formula  symmetry  system  theory  remark  top zone-centre optical mode [cm^-1]  experimental value
zinc oxide  F4̄3m, no. 216  -  PET-OMat-S (machine-learned potential)  without LO-TO splitting  362  ZnO (P63mc): highest zone-centre phonon = 552 cm⁻¹ (the silent B1 mode, at 10 K, by inelastic neutron scattering, on a single crystal)
2H-AgInO2  P63/mmc  -  DFT (LDA)  without LO-TO splitting  670  AgInO2 (3-layer polytype, R-3m): highest zone-centre phonon = 614 cm⁻¹ (powder, Raman)
Ca1 N2 Zn2  P3̄m1, no. 164  -  DFT-PBEsol  without LO-TO splitting  451  -
ordered SnS₀.₅Se₀.₅  P4/mmm, no. 123  +1.6% uniaxial strain along [100]  DFT-PBE  without LO-TO splitting  92  -
C2 Si1 Zr1  R3m, no. 160  -  PET-OMAD-S+D3(BJ) (machine-learned potential)  without LO-TO splitting  776  -
SnZnTeSe  R3m  -  DFT-PBE  without LO-TO splitting  214  -
Ga6 S1 Se5  Cm, no. 8  -  PET-OMat-S+D3(BJ) (machine-learned potential)  without LO-TO splitting  316  -
ordered Sc₀.₅In₀.₅N  R3̄m, no. 166  +2.4% biaxial strain in the (0001) plane, other dimensions held  DFT-PBEsol  without LO-TO splitting  543  -